Simulation summary

r²SCAN gives orthorhombic Zr₃NiO (space group Cmcm, No. 63) a volume of 16.0 Å3/atom.
r²SCAN+rVV10 predicts that hexagonal Mg₂PoTe (space group P-6m2, No. 187) has a volume of 27.2 Å3/atom.
HSE06 predicts that trigonal Cu₂MgS₂ (space group P-3m1, No. 164) has a volume of 15.7 Å3/atom.
r²SCAN predicts that Na6MnO4 (space group P63mc) has a volume of 13.4 Å3/atom.
HSE06+D3 predicts that hexagonal Li₄NbSe₂Cl₃ (space group P-6m2, No. 187) has a volume of 15.9 Å3/atom.
r²SCAN+U gives tetragonal Mn₃O₄ (manganomanganic oxide) (space group I4₁/amd, No. 141) a volume of 11.3 Å3/atom. Measurements on it find a volume of 11.21 Å³/atom (diffraction).
r²SCAN+U gives cubic BaSrCoWO₆ (space group F-43m, No. 216) a volume of 13.0 Å3/atom.
r²SCAN predicts that cubic Gd₃In (space group Pm-3m, No. 221) has a volume of 29.2 Å3/atom.
r²SCAN predicts that FePtCu (space group Imm2) has a volume of 13.2 Å3/atom.
r²SCAN gives rhombohedral Ba₂Pt₃Cd₁₄ (space group R-3m, No. 166) a volume of 22.4 Å3/atom.
r²SCAN+D4 gives rhombohedral P₄S₃Br₂ (space group R3m, No. 160) a volume of 31.0 Å3/atom.
r²SCAN gives trigonal OsTeBr (space group P-3m1, No. 164) a volume of 26.3 Å3/atom.
r²SCAN predicts that hexagonal OsIrZn₂ (space group P6₃/mmc, No. 194) has a volume of 13.9 Å3/atom.
r²SCAN gives monoclinic Gd₄Ni₃Os₃Ga₂ (space group C2/m, No. 12) a volume of 17.1 Å3/atom.
r²SCAN predicts that ZrCo2Be2 (space group I4/mmm) has a volume of 11.7 Å3/atom.
r²SCAN predicts that Nb3Co4B7 (space group Cmcm) has a volume of 9.2 Å3/atom. As measured, it has a volume of 9.40 Å³/atom (diffraction).
r²SCAN+U+rVV10 gives monoclinic FeF₂ (iron difluoride) (space group C2/m, No. 12) a volume of 12.3 Å3/atom. As measured, FeF2 (P42/mnm) has a volume of 12.17 Å³/atom (diffraction).
r²SCAN gives KNi4Se3 (space group P4/mmm) a volume of 17.7 Å3/atom.
r²SCAN predicts that cubic FeCoGaSi (space group F-43m, No. 216) has a volume of 11.0 Å3/atom.
HSE06 predicts that cubic Rb₂Be₂O₃ (space group I2₁3, No. 199) has a volume of 16.6 Å3/atom.
r²SCAN+U+rVV10 gives orthorhombic VF₄ (vanadium(IV) fluoride) (space group Cmce, No. 64) a volume of 12.2 Å3/atom. Experiment gives VF4 (P21/c) a volume of 12.83 Å³/atom (diffraction).
r²SCAN+rVV10 gives stannite-type Cu₂HgSnSe₄ a volume of 24.3 Å3/atom. Measurements on it find a volume of 24.25 Å³/atom (diffraction).
r²SCAN+U predicts that SrFeF6 (space group C2/m) has a volume of 12.8 Å3/atom.
r²SCANh gives AgCuB2S4 (space group I-4) a volume of 15.1 Å3/atom.